Simulation summary

Q: What does r2SCAN give for Co9SmSi4 (I4/mcm) (remark: 4f levels left out)?
A: The calculated E_g is 0.00 eV.
When it is measured, the band gap is 0 eV (metallic, no gap).

Task: estimate the RPBE result for the (210) surface of ThNi2Zn9 (I41/amd).
Answer: DFT-RPBE adsorption energy E_ad of molecularly adsorbed H2O -0.65 eV

Q: What does r2SCAN+rVV10 give for the (0001) facet of Sb4As3 (R-3m)?
A: The specific surface energy is 0.19 J/m².

Task: estimate the r2SCAN+rVV10 result for NbTa15Cr16O88 (R3m).
Answer: ρ_calc 4.99 g cm⁻³, formation energy with respect to competing phases 0 meV per atom and cohesion energy 6.06 eV per atom

Task: estimate the PBEsol result for Sc3SbSe2 (C2/c).
Answer: average volume per atom 21.2 Å³ per atom

Task: estimate the r2SCANh result for CuInTe2 (I-42d).
Answer: heat of formation -0.43 eV per atom
In the lab, it shows a formation enthalpy of -107.1 kJ/mol, or -0.2775 eV/atom.

Q: What does r2SCAN+rVV10 give for PbSc2O2 (I4/mmm)?
A: The bulk modulus B_0 is 78 GPa.

Task: estimate the HSE06 with spin-orbit coupling result for Mg3BN3 (P4/mmm).
Answer: difference between the direct and fundamental band gaps (HSE06+SOC) 0.23 eV and SOC-induced band gap narrowing (HSE06) 0.00 eV

Q: What does PBEsol give for the (10-12) facet of Sc5Si3 (P63/mcm)?
A: The workfunction is 3.75 eV.

Q: What does PBEsol give for the (010) facet of Nb5ZrC5 (C2/m)?
A: The workfunction is 3.70 eV.

Task: estimate the RPA, on RPBE's structures result for the (001) facet of PbNbHf2 (P4/mmm).
Answer: CO adsorption energy (RPA) -2.73 eV

Q: What does r2SCAN+U give for VW7P16O56 (P-1)?
A: The G-modulus is 46 GPa and the elastic modulus (E) is 110 GPa.

Task: estimate the r2SCAN result for the (201) facet of Hf8N5 (P-4m2) (remark: on the first side of (201), next to Hf).
Answer: r2SCAN activation energy for dissociation of adsorbed H2O 0.20 eV, E_TS(H2O dissociation, r²SCAN) -1.245 eV and E_ads(dissociated H2O, adjacent fragments, r2SCAN) -4.03 eV

Task: estimate the r2SCAN result for PaTlO3 (Pm-3m).
Answer: total magnetic moment per atom 0.00 μB per atom

Q: What does r2SCAN give for the (111) facet of ScGeSi (Cmcm)?
A: The workfunction is 4.13 eV.

Q: What does HSE06 give for Bi2GeTe4 (R-3m)?
A: The calculated smallest direct band-gap energy E_g,dir is 1.09 eV.
When it is measured, the band gap is 0.23 eV.